Computed values

[PBE] YMn2O4 [No. 15], +2% (001) biaxial strain (remark: not the ground state): longest distance from Y to its first shell of neighbours = 2.270 Å, strain normal to the (001) plane = -2.404 %
[MS2] D019 V3Sn, under 4 GPa pressure: calculated band gap = 0.0 eV [expt.: V3Sn (Pm-3n) at ambient pressure: band gap 0 eV (a metal, no gap)]
[PBEsol] Cs2AgSbCl6 double perovskite [Fm-3m], +1% biaxial strain in the (110) plane (remark: doubtful): mean electron effective mass = 0.35 electron masses
[PBEsol] Mn2CoNiP2 [No. 31], +3% (001) biaxial strain: net magnetic moment = 0.9 μB per atom
[PBEsol] In2Ga3Al3N8 [No. 6], -1% (001) biaxial strain: hole mass (harmonic mean over directions) = 0.598 m_e, energy relative to the unstrained cell = 2.882 meV/atom, mean in-plane stress, positive in tension = -3.754 GPa
[PBEsol] MgCd7S6Se2 [P3m1]: formation energy = -0.7 eV per atom
[rev-vdW-DF2] WMoSe3Te [No. 156], +0.8% (0001) biaxial strain: energy relative to the unstrained cell = 1.643 meV/atom, mean in-plane stress, positive in tension = 1.568 GPa
[PET-OMat-S (machine-learned potential)] YLu2ScO6 [No. 146], -0.5% (11-20) biaxial strain: energy relative to the unstrained cell = 0.495 meV/atom, mean in-plane stress, positive in tension = -1.143 GPa
[GW (G0W0 from PBE)] half-Heusler HfPtGe [F-43m]: calculated smallest direct gap = 1.709 eV
[PBE] MgFe4As10 [R3m]: net magnetic moment = 0.4 μB per atom
[PBEsol] Mn2OSe [No. 115], -1% (001) biaxial strain (remark: doubtful): strain normal to the (001) plane = 1.346 %
[HSE06@PBE] InSe (indium monoselenide), sheet, uniaxial strain εyy = +1.6%, y in-plane and ⊥ shortest lattice vector: ionization potential = 6.3 eV
[SevenNet-0 (machine-learned potential)] PbSi5 [No. 156] (remark: doubtful: it relaxed to a cell whose proportions differ from the given one's by over 8%): elastic constant C11 = 88.33 GPa, elastic constant C12 = 38.54 GPa, elastic constant C13 = 39.64 GPa, elastic constant C33 = 75.13 GPa, elastic constant C44 = -0.88 GPa
[rVV10] GeBi2S2Te2 [No. 160]: calculated band gap = 0.5 eV
[PW91] InB2N2P [No. 8]: mean electron effective mass = 0.90 electron masses
[PBE] B2 YAu [Pm-3m]: volume = 23 Å³ per atom [expt.: volume 22.54 Å³/atom (diffraction)]
[PBE] NbTaC [No. 156]: density of states within about 0.2 eV of the Fermi level = 0.287 states/eV per atom, mean Fermi velocity = 3.253 10⁵ m/s, shear modulus (Hill average) = 127.0 GPa, Young's modulus (Hill average) = 324.0 GPa, elastic constant C11 = 440.7 GPa, elastic constant C12 = 150.1 GPa
[AM05] ZrTaSiGe [No. 25], under 16 GPa pressure: density of states within about 0.2 eV of the Fermi level = 0.424 states/eV per atom
[PBE] Er2V2Ti2Si5 [No. 72]: lattice constant a = 8.070 Å, lattice constant b = 17.41 Å, lattice constant c = 5.233 Å
[PBE] beta-brass (CuZn) [Pm-3m]: density = 8.191 g/cm³, mean distance to the nearest neighbour = 2.570 Å, lattice constant a = 2.968 Å, mean distance from the Cu site to its 8 nearest neighbours = 2.570 Å [expt.: density 8.32 g/cm³ (zhanghengite, calculated from X-ray cell), a = 2.946 Å (CsCl type)]
[PBE+D3] SrAuSi3 [I4mm]: density of states within about 0.2 eV of the Fermi level = 0.247 states/eV per atom
[PBEsol] Co9Mn5 [No. 156]: volume = 10 Å³ per atom
[PET-MAD-S 1.6+D3(BJ) (machine-learned potential)] Al2Ga4P3As3 [No. 1]: volume = 21 Å³ per atom
[PBEsol] TiTe2 (titanium ditelluride), sheet: mean distance to the nearest neighbour = 2.765 Å, height between the outermost atoms = 3.581 Å, lattice constant a = 3.650 Å, mean distance from the Te site to its 3 nearest neighbours = 2.765 Å